First-principles data

According to r2SCAN+U, MgMnO₂ (space group R3̄m) (T/K = 600) has a force from third-order IFCs as % of that from second-order IFCs at classical thermal displacements of 21, a four-phonon share of heat-carrying phonon scattering in per cent of 16 and a wave-like tunneling share of κ_L in percent of 8.
According to r²SCAN, SmPtAl (space group Pnma) has an intrinsic resistivity at 300 K of 53.0 micro-ohm cm.
At the r2SCAN+rVV10 level, AgAuS₂ (space group C2/m) (T/K = 300) shows a frequency at which the normalised accumulated lattice thermal conductivity reaches 50% of 62 cm^-1 and a frequency at which the normalised accumulated lattice thermal conductivity reaches 90% of 222 cm^-1.
According to r2SCAN + SOC, mobile holes (h⁺) in BaSr₅O₆ (space group C2/m) has a (S²σ/τ)_max at room temperature of 30 ×10¹⁰ W/(m K² s), a (S²σ/τ)_max at T = 600 K of 43 ×10¹⁰ W/(m K² s) and a (S²σ/τ)_max at T = 900 K of 46 ×10¹⁰ W/(m K² s).
At the r²SCAN level, pseudo-hollandite RbCr₅Se₈ shows an average on-site force constant of Rb of 20 N/m, an average on-site force constant of Cr of 157 N/m and an average on-site force constant of Se of 121 N/m.
Experiment gives CeOCl (P4/nmm) a volume of 19.08 Å³/atom (diffraction). At the r2SCAN+U level, CeOCl (space group P4/nmm) shows an average volume per atom of 19.1 Å³ per atom.
At the r2SCAN+U+rVV10 level, CdCl2-type NiI2 (space group R-3m) (at 600 K) shows a frequency at which the normalised accumulated lattice thermal conductivity for 100 nm crystallites reaches 50% of 57 cm^-1 and a frequency at which the normalised accumulated lattice thermal conductivity for 100 nm crystallites reaches 90% of 94 cm^-1.
At the HSE06 level, Sr3B2N4 (space group Pm-3m) shows a high-frequency dielectric constant of 3.75, a refractive index of 1.94, an optical birefringence of 0.000, a sub-bandgap reflectance of 0.102 and an electronic polarizability of 16.9 Å³ per formula unit.
According to r2SCAN+rVV10, PdTi₂S₆ (space group P1̄) (T/K = 600) has a κ_L of 3.7 W/mK, an isotope-pure lattice thermal conductivity (LTC) of 3.8 W/mK, a lattice thermal conductivity including grain-boundary scattering (100 nm grains) of 3.0 W/mK, a lattice thermal diffusivity α_L of 1.8 mm²/s, a C_V per unit volume of 2.07 MJ/(m³ K) and an anharmonic phonon linewidth as a percentage of phonon frequency (weighted by heat capacity) of 3.6.
According to r²SCAN, BaTeF₆ (space group Fdd2) has a vibrational free energy at 50 K of 44 meV per atom, a vibrational free energy at 100 K of 40 meV per atom, a vibrational free energy at 200 K of 22 meV per atom, a vibrational free energy at 298 K of -5 meV per atom, a vibrational free energy at 600 K of -127 meV per atom and a vibrational free energy at 1000 K of -347 meV per atom.
At the r2SCAN+rVV10 level, BaYCuTe₂Se (space group Cmcm) shows a root mean square displacement (RMSD) of Ba along the crystallographic a axis at 298 K of 0.095 angstrom, a root mean square displacement (RMSD) of Ba along the crystallographic b axis at 298 K of 0.109 angstrom, an rms displacement of Ba along c at 298 K of 0.112 angstrom, a root mean square displacement (RMSD) of Y along the crystallographic a axis at 298 K of 0.090 angstrom, a root mean square displacement (RMSD) of Y along the crystallographic b axis at 298 K of 0.097 angstrom and an rms displacement of Y along c at 298 K of 0.091 angstrom.
According to r²SCAN, K₂PbCr₂O₈ (space group R3̄m) (remark: has imaginary modes) has a minimum phonon frequency (negative if imaginary) of -47 cm^-1, a highest phonon frequency ω_max of 994 cm^-1 and a highest LO phonon frequency at Γ of 994 cm^-1.
According to r2SCAN+rVV10, InSiS₃ (space group C2/m) (T/K = 300) has a median speed of heat-carrying phonons along the lowest-κ direction of 1.6 km s⁻¹ and a median heat-carrier lifetime in the least thermally conductive direction of 29 ps.
At the r2SCAN + SOC level, BaCu₂SiS₄ (space group I222) shows an undoped electrical conductivity over relaxation time at 900 K of 0.00080 ×10¹⁸ per Ω m s.
At the r2SCAN + SOC level, Cu2ZnIn2S5 (space group Cm) (remark: The undoped crystal's own electrons and holes change the coefficient by 10 μV/K or more up to 10¹⁹ per cm³ at 600 K and up to 10²⁰ at 900 K, and the second set's often at heavier doping and lower temperature too. Those values, of which some even have their sign reversed, hang on the gap, and on giving electrons and holes the same relaxation time. r2SCAN usually makes a gap too narrow. HSE06 gives these bands a gap of 1.17 eV) shows a Seebeck coefficient S of the undoped material in its most conductive direction at room temperature of -123 μV K⁻¹, a Seebeck coefficient S of the undoped material in its most conductive direction at 600 K of -45 μV K⁻¹, a Seebeck coefficient S of the undoped material in its most conductive direction at 900 K of -30 μV K⁻¹, a 300 K undoped thermopower along the axis of second-highest σ of -450 μV K⁻¹, a 600 K undoped thermopower along the axis of second-highest σ of -249 μV K⁻¹ and a 900 K undoped thermopower along the axis of second-highest σ of -192 μV K⁻¹.
According to r²SCAN, Zn₃V₂O₈ (space group C2/c) has a large-polaron binding energy for holes of 241 meV and an electron polaron binding energy (Fröhlich model) of 258 meV.
At the r2SCAN + SOC level, electrons in Ca2MgTeO6 (space group P21/c) shows a Seebeck coefficient α for a doping density of 1e+18/cm³ at 600 K of -515 μV K⁻¹, a Seebeck coefficient α for a doping density of 1e+19/cm³ at 600 K of -319 μV K⁻¹, a Seebeck coefficient α for a doping density of 1e+20/cm³ at 600 K of -141 μV K⁻¹ and a Seebeck coefficient α for a doping density of 1e+21/cm³ at 600 K of -39 μV K⁻¹.
According to r2SCAN and r2SCAN+rVV10, LaPS₄ (space group I4₁/acd) has a high-frequency dielectric constant of 5.23, a lattice contribution to the permittivity ε_latt of 4.30, a refractive index of 2.29, an optical birefringence of 0.083, a sub-bandgap reflectance of 0.153 and an electronic polarizability of 20.6 Å³ per formula unit.
According to r²SCAN, SrCaYBiO₆ (space group P1̄) (T/K = 300) has a lattice thermal conductivity (κ_l) along [100] of 2.3 W/mK, a lattice thermal conductivity along the b axis of 2.1 W/mK and a κ_L along c of 2.4 W/mK.
At the HSE06 + SOC level, mobile holes (h⁺) in ordered MgSn₀.₅Si₀.₅As₂ (space group I4̄) shows a Seebeck coefficient α for a doping density of 1e+18/cm³ at 600 K of 623 μV K⁻¹, a Seebeck coefficient α for a doping density of 1e+19/cm³ at 600 K of 427 μV K⁻¹, a Seebeck coefficient α for a doping density of 1e+20/cm³ at 600 K of 243 μV K⁻¹ and a Seebeck coefficient α for a doping density of 1e+21/cm³ at 600 K of 102 μV K⁻¹.
According to r²SCAN, 24R-SiC (space group R3m) (remark: signs depend on the cell's orientation) has a piezoelectric matrix element e15 (stress-charge form) of 0.03 C/m2, a piezoelectric matrix element e22 (stress-charge form) of 0.02 C/m2, a piezoelectric matrix element e31 (stress-charge form) of 0.01 C/m2 and a piezoelectric matrix element e33 (stress-charge form) of 0.00 C/m2.
At the r²SCAN level, Ca₃N₂ (space group R3̄c) shows a gravimetric heat capacity at constant volume (298 K) of 0.721 J g⁻¹ K⁻¹.
At the r2SCAN + SOC level, conduction-band electrons in TeSO₅ (space group P1̄) (remark: The electrons are so heavy that they may hop rather than move in bands, which the calculation assumes) shows a Seebeck coefficient α for a doping density of 1e+18/cm³ at 600 K of -722 μV K⁻¹, a Seebeck coefficient α for a doping density of 1e+19/cm³ at 600 K of -523 μV K⁻¹, a Seebeck coefficient α for a doping density of 1e+20/cm³ at 600 K of -324 μV K⁻¹ and a Seebeck coefficient α for a doping density of 1e+21/cm³ at 600 K of -119 μV K⁻¹.
According to r2SCAN+U, MnHfF₆ (space group R3̄) has a root-mean-square displacement of Mn along one axis at 298 K of 0.101 angstrom, a root-mean-square displacement of Hf along one axis at 298 K of 0.095 angstrom and a root-mean-square displacement of F along one axis at 298 K of 0.153 angstrom.